When unstrained Pb3O4 (red lead, P42/mbc) is measured, the band gap is 2.25 eV.
Task: estimate the r2SCAN+rVV10 result for orthorhombic Pb3O4 (space group Pbam, #55) (ε_biax = +1% in the (001) plane).
Answer: calculated band gap 1.29 eV

Task: estimate the GLLB-SC result for orthorhombic BeMg2SeTe2 (space group Imm2, #44) (ε_biax = +2.4% in the (010) plane).
Answer: calculated band gap 3.45 eV

Measurements on BeTe (F-43m) find a band gap of 2.8 eV (indirect).
Q: What does PBEsol give for BeTe (space group F-43m)?
A: The calculated band gap is 1.79 eV.

Task: estimate the DSH+SOC result for scheelite LuNbO4 (space group I41/a).
Answer: calculated band gap 6.68 eV

Task: estimate the LDA result for β-Zn2V2O7 (space group C2/m, #12) ([010]–[100] shear strain: +5.4%).
Answer: calculated band gap 2.34 eV

When LiBi4Ta3O14 (C2/c) is measured, the optical gap is 3.5 eV.
Task: estimate the HSE06 result for LiBi4Ta3O14 (space group C2/c).
Answer: calculated band gap 4.45 eV

In the lab, unstrained RhSn2 (C16, I4/mcm) shows a band gap of 0 eV (a metal, no gap).
Q: What does HSE12 give for orthorhombic RhSn2 (space group Cmce, #64) (uniaxially strained by +2% along [100])?
A: The calculated band gap is 0.00 eV.

Task: estimate the r2SCAN+rVV10 result for MnInSi (space group Pnma).
Answer: calculated band gap 0.58 eV

Task: estimate the HSE06 result for orthorhombic InGa3PSb3 (space group Pmm2, #25) (remark: doubtful).
Answer: calculated band gap 0.26 eV

Q: What does HSE06 give for orthorhombic BaPbZr2O6 (space group Pmm2, #25)?
A: The calculated band gap is 4.79 eV.

Task: estimate the PBEsol result for cubic SrPbGe2O6 (space group Fm-3m, #225) (uniaxially strained by -1.5% along [111]).
Answer: calculated band gap 0.00 eV

Task: estimate the HSE06 result for hexagonal Cd2WVN4 (space group P-6m2, #187) (lattice fixed to that of Cd2WMoN4).
Answer: calculated band gap 0.00 eV

Q: What does HSE06+D3(BJ) give for monoclinic HfZrTiTe6 (space group Cm, #8) (uniaxially strained by +2% along [010])?
A: The calculated band gap is 0.00 eV.

Task: estimate the PBEsol result for Ag5Li3 (space group P4/mmm) (at 9 GPa).
Answer: calculated band gap 0.00 eV

Task: estimate the HSE06 result for triclinic Ca2CrP3 (space group P-1, #2) ((001) in-plane biaxial strain of -3%, no out-of-plane cell relaxation).
Answer: calculated band gap 0.00 eV

Task: estimate the HSE06 result for monoclinic CsTiSe2 (space group C2/c, #15) (ε_biax = -3% in the (100) plane).
Answer: calculated band gap 1.81 eV

In experiments on LaGaO3 (Pnma), the band gap is 4.4 eV.
Task: estimate the WC result for rhombohedral LaGaO3.
Answer: calculated band gap 3.60 eV

Task: estimate the r2SCAN+rVV10 result for tetragonal HfIrFeB2 (space group I-4m2, #119).
Answer: calculated band gap 0.00 eV

Q: What does GW (G0W0@r2SCAN) give for cubic Cs2SiF6 (space group Fm-3m, #225)?
A: The calculated band gap is 11.18 eV.

Task: estimate the PBEsol result for monoclinic Ni5Si2 (space group C2/c, #15) (remark: doubtful: it relaxed to a cell whose proportions differ from the given one's by over 8%).
Answer: calculated band gap 0.00 eV

Task: estimate the PBEsol+D3(BJ) result for trigonal Cd2Hg4S3Se3 (space group P3m1, #156) (ε_biax = +1.2% in the (0001) plane).
Answer: calculated band gap 0.00 eV

Q: What does r²SCAN give for rhombohedral Ta2Cr3Cu (space group R-3m, #166)?
A: The calculated band gap is 0.00 eV.

Task: estimate the GFN1-xTB (tight binding) result for GaB5P6 (space group P3m1) (+3% biaxial strain in the (10-10) plane).
Answer: calculated band gap 0.00 eV

Task: estimate the r2SCAN0 result for monoclinic C7H4BrNO (space group P2_1, #4) (at 4 gigapascals).
Answer: calculated band gap 4.15 eV